First-principles data

Formula & Space group & System & Theory & Result & experiment \\
\hline
CsHg2Pb4 & Cmmm & - & r2SCAN+rVV10 & crystal density 9.72 g/cm^3; E$_{compound}$ − E$_{competing}$ phases 28 meV per atom; atomization energy per atom 2.23 eV/atom; DOS(E$_F$) 0.35 per eV per atom & - \\
InLa$_2$ & #187 & - & DFT-r2SCAN & computed band-gap energy 0.00 eV & - \\
Y3Cu11 & Immm & (031) surface & DFT-r2SCAN & electron work function 3.56 eV & - \\
rhombohedral perovskite KNbO$_3$(11$\bar{2}$0) surface & - & - & DFT-r2SCAN & γ$_{surf}$ 1.02 J m-2 & - \\
O3-CrKO$_2$ & - & - & DFT-r2SCAN & mean atomic volume 11.9 Å³ per atom & volume = 11.97 Å³/atom (diffraction) \\
CaAl2Si2-type As$_2$BaCd$_2$ & - & - & DFT-HSE06 & computed E$_g$^dir 0.98 eV; computed band gap in the presence of spin-orbit coupling 0.87 eV & band gap = 0.73 eV (powder, photoluminescence) \\
Ag$_2$GeNiO$_4$ & #10 & - & r2SCAN+U & bulk modulus K 155 GPa & - \\
Nb5C4N & I4/m & - & DFT-r2SCAN & bulk modulus K 306 GPa & - \\
Cr$_2$Si$_6$V(001) surface & #21 & - & DFT-r2SCAN & electron work function 4.36 eV & - \\
Ca8La & I4/mmm & (110) surface & DFT-r2SCAN & γ$_{surf}$ 0.46 J m-2 & - \\
ScNi3As2 & C2/m & interstitial C & DFT-r2SCAN & C–host binding energy for a single guest atom -1.88 eV; partial atomic volume of a single added C atom 9.9 Å^3; difference in total cell magnetic moment (with minus without one interstitial C atom) 0.45 μ_B & - \\
Na$_2$NiSr$_6$(111) surface & #225 & NM calculation & DFT-r2SCAN & electron work function 2.61 eV & - \\
AlC$_3$Ti$_4$ & #194 & dilute Pd dopant & DFT-r2SCAN & palladium heat of solution 0.08 eV; dissolution energy of palladium at saturation 1.54 eV; misfit volume of Pd -0.8 Å^3 & - \\
O$_4$WZn$_2$ & #15 & - & r2SCAN+U+rVV10 & elongation ratio of the Wulff shape 1.8; equilibrium crystal shape (ECS) flatness 1.3; dominant facet family's share of the equilibrium crystal shape (ECS) area 37 %; surface energy weighted by Wulff facet area fractions 0.64 J m-2; formation energy of a 5-nanometer particle -1.628 eV/atom; sphericity (Wulff construction) 0.859 & - \\
Ba$_2$O$_4$Ti & #139 & neutral O monovacancy (V$_\text{O}$), at the O-rich extreme & DFT-r2SCAN & formation energy E$_f$ 4.90 eV & - \\
OZn & - & - & DD-RSH-CAM with spin-orbit coupling & computed band-gap energy 3.92 eV & band gap = 3.4 eV \\